Calculated properties

α-aluminium trifluoride (space group R-3c), temperature: 300 / Boltzmann equation in the hybrid HSE06 / orientationally averaged κ_ph at T = 300 K from the BTE with HSE06 force constants: 17.98 W m⁻¹ K⁻¹ / lattice thermal conductivity along the least conductive direction at 300 K (BTE, HSE06): 16.83 W m⁻¹ K⁻¹ / κ_ph anisotropy ratio (max/min, 300 K, HSE06-BTE): 1.20 / phonon ⟨Γ/ω⟩ at 300 K (HSE06, BTE): 1.44 % / wave-like tunneling fraction of κ_L at 300 K from the Boltzmann transport equation with HSE06: 3.70 % [expt.: AlF3 (phase not stated): thermal conductivity 0.31 W/(m K) (cross-plane, 0.194-0.544 um film on sapphire)]
Sn2TlBr5 (space group I4/mcm), (213) surface plane / r2SCAN+rVV10 / γ_surf: 0.2 J/m²
NbScB4 (space group Immm) / r2SCAN meta-GGA / phonon-limited resistivity at 300 K along the most conductive direction (r2SCAN): 7.70 μΩ-cm / maximum-to-minimum directional resistivity ratio from the r²SCAN functional: 1.09 / resistivity due to phonon scattering at 77 K, calculated with Ziman's formula: 0.41 μΩ-cm / r2SCAN phonon-limited TCR at 300 K: 0.511 % per K / Drude relaxation time at 300 K (r2SCAN): 33.8 fs / Drude plasma frequency calculated with r2SCAN: 4.24 eV
YCuZn4 (space group P-6m2), (11-20) surface / DFT (PBEsol) / E_vac − E_F: 4.1 eV
Ru4ScB4 (space group I4_1/acd) / r2SCAN meta-GGA / mean atomic volume: 11 A^3/atom
Rh4Ru7Li (space group P-6m2), spin polarization neglected / r2SCAN meta-GGA / E_form: 0.0 eV per atom
Zn2CuNi2Lu (space group Cmmm) / phonons alone in PBEsol, at 300 K / electron λ_mfp(300 K): 11.3 nm
NiLi2Ge3O8 (space group P4_332) / r2SCAN+U / E_form: -2.0 eV per atom
hafnium(IV) oxide (HfO2) (space group P4_2/mnm), temperature: 300 / Boltzmann equation in PET-MAD, on a structure that the potential relaxed and DFT didn't / relative weight of the Wigner coherence term in κ_lat at 300 K (BTE with an ML interatomic potential): 0.97 % / relative weight of the four-phonon channel in the scattering of phonons that carry heat, from MLIP-based Boltzmann transport at 300 K: 4.6 % / Λ_50 at 300 K (phonon BTE, MLIP): 41.3 nm / 300 K lattice thermal conductivity (LTC) along a from the Peierls–Boltzmann equation using a machine-learned potential: 21.96 W m⁻¹ K⁻¹ / lattice thermal conductivity along the b axis at 300 K from the Boltzmann transport equation with a machine-learning potential: 21.96 W m⁻¹ K⁻¹ / lattice thermal conductivity along the c axis at 300 K (BTE, MLIP): 31.18 W m⁻¹ K⁻¹ [expt.: HfO2 (monoclinic, P21/c): thermal conductivity 1.67 W/(m K) (311 K), thermal conductivity 1.14 W/(m K)]
Si4C3 (space group I2_13) / r2SCANh / E_form: 0.1 eV per atom
SnAgCu2P7 (space group P2_1) / HSE06 hybrid DFT / magnetic moment: 0.0 μB/atom
NiAu3O6 (space group C2/c), temperature: 300, grain: 50 / r2SCAN+U / four-phonon contribution to the total scattering rate of heat-carrying phonons at 300 K (BTE, r2SCAN+U): 3.8 % / mean free path at which the normalized cumulative κ_ph reaches 0.5 at 300 K in r²SCAN+U BTE calculations: 127.6 nm / normalised phonon thermal conductivity κ_ph/κ_ph,bulk at grain size d = 50 nm and T = 300 K (r2SCAN+U): 35 %
2H-AgNiO2 (space group P63/mmc) / r2SCAN meta-GGA / maximum local magnetic moment: 0.98 μ_B / saturation magnetisation μ_0M_s: 0.26 T / abs(P(E_F)): 100 % / energy of the lowest non-ferromagnetic order relative to the ferromagnetic state: 13 meV per magnetic atom [expt.: AgNiO2 (2H hexagonal, charge-ordered sqrt3 x sqrt3 cell, P6322): ordered moment 1.522 μB (for Ni, 4 K, neutron powder diffraction)]
Li10Au3Ge3Te2 (space group R3m), wavelength: 633, thickness: 10 / r2SCAN, from the optical spectrum / intraband plasma frequency: 3.55 eV
ordered Hf0.5Ti0.5N (space group R-3m) / r2SCAN meta-GGA / computed E_g: 0.0 eV
Sc4SbSeBr4 (space group P-3m1) / r2SCAN meta-GGA / width of the photon-energy range with indefinite permittivity: 0.84 eV / metric chroma (C*): 23 / CIELAB lightness: 52 / colour coordinate a*: 12 / colour coordinate b*: 20 / minimum ħω_p over polarizations: 0.03 eV
Li2Si2O5 (space group P21/c) / r2SCAN meta-GGA / static relative permittivity: 6
ordered MgSe0.5S0.5 (space group R-3m), temperature: 300, mass of: Se, mass: 48.0 / Boltzmann equation in r2SCAN, with Se's mass set to 48 / share of κ_lat due to interband phonon tunnelling at 300 K (r2SCAN, Boltzmann equation, mass substitution on one element): 3.86 % / r2SCAN BTE 4ph share of heat-carrying phonon scattering at T = 300 K with mass substitution on one element: 17.1 % / phonon mean free path at 50% cumulative lattice thermal conductivity at 300 K (BTE, r2SCAN, one element's mass changed): 11.0 nm / κ_L along a at 300 K (BTE, r2SCAN, one element's mass modified): 6.89 W m⁻¹ K⁻¹ / κ_L along b at 300 K (r2SCAN, phonon BTE, modified mass for one element): 6.89 W m⁻¹ K⁻¹ / c-axis lattice thermal conductivity at 300 K from the Boltzmann transport equation in r2SCAN with the atomic mass of one element altered: 7.76 W m⁻¹ K⁻¹
Ga3VSb4 (space group P-43m), start: r²SCAN / spin-polarised G0W0 from r2SCAN / lowest empty d level relative to the conduction band minimum (G0W0 on top of r²SCAN): 0.08 eV
nitrosyl fluoroborate ((NO)(BF4)) (space group P2_12_12_1) / HSE06+D3 / E_form: -2.0 eV per atom
Bi3Se4 (space group R-3m) / optB86b-vdW / mass per unit volume: 7.72 g/cm^3 / decomposition energy ΔE_d (compound minus competing phases): 53 meV/atom / electronic DOS g(E_F): 0.37 per eV per atom
AlTlF6 (space group Fm-3m) / r2SCAN meta-GGA / mean atomic volume: 15 A^3/atom
Cu4Ge2HI4Br (space group P-3m1) / r2SCAN with independent particles and HSE06's gap, where absorption reaches 1 per μm / photon energy at α = 1 × 10⁴ cm⁻¹: 1.34 eV
MnTiO4 (space group Cmmm), double counting: following, bands: pbesol, kelvin: 600, wavelength: 633 / PBEsol+DMFT at 600 K with no U on the anions / energy gap of the paramagnetic state in the DFT+DMFT calculation of optical properties: 0.8 eV / DMFT-calculated reflectivity R at λ = 633 nm: 31 % / DMFT absorption coefficient at 633 nm: 10.5 per μm / photon energy at which an insulator's DMFT absorption coefficient reaches 5 μm⁻¹: 1.8 eV / fraction of incident solar energy absorbed by the 200 nm insulating layer in DMFT: 53 %
alpha-aluminium oxide hydroxide / r2SCAN meta-GGA / magnetic moment: 0.0 μB/atom
SnIn3Cu2 (space group Fmm2), (010) surface plane / DFT (PBEsol) / γ_surf: 0.7 J/m²
Bi13As2 (space group P-3m1) / r2SCAN+rVV10 / mean atomic volume: 33 A^3/atom
r-BN (space group R3m) / r2SCAN+D4 / mass per unit volume: 2.32 g/cm^3 / decomposition energy ΔE_d (compound minus competing phases): -1227 meV/atom [expt.: density 2.29 g/cm³ (r-BN)]
TaAcO4 (space group Pca2_1) / HSE06 hybrid DFT / computed direct gap E_g^dir: 4.98 eV
Ca2GeS4 (space group Pnma) / r2SCAN+rVV10, averaged at 300 K / average hole effective mass: 1.99 m_0
AgBiS2 (space group C2/c) / r2SCAN, from the elastic constants / polycrystalline P-wave velocity V_P: 2.63 km/s / polycrystalline transverse sound velocity: 1.40 km/s / elastic Debye temperature: 159 K [expt.: AgBiS2 (cation-disordered rock salt cubic, Fm-3m): longitudinal speed of sound 3047 m/s, or 3.047 km/s, transverse speed of sound 1476 m/s]
Cu2YSi2 (space group I4/mmm) / DFT (PBEsol) / magnetic moment: 0.0 μB/atom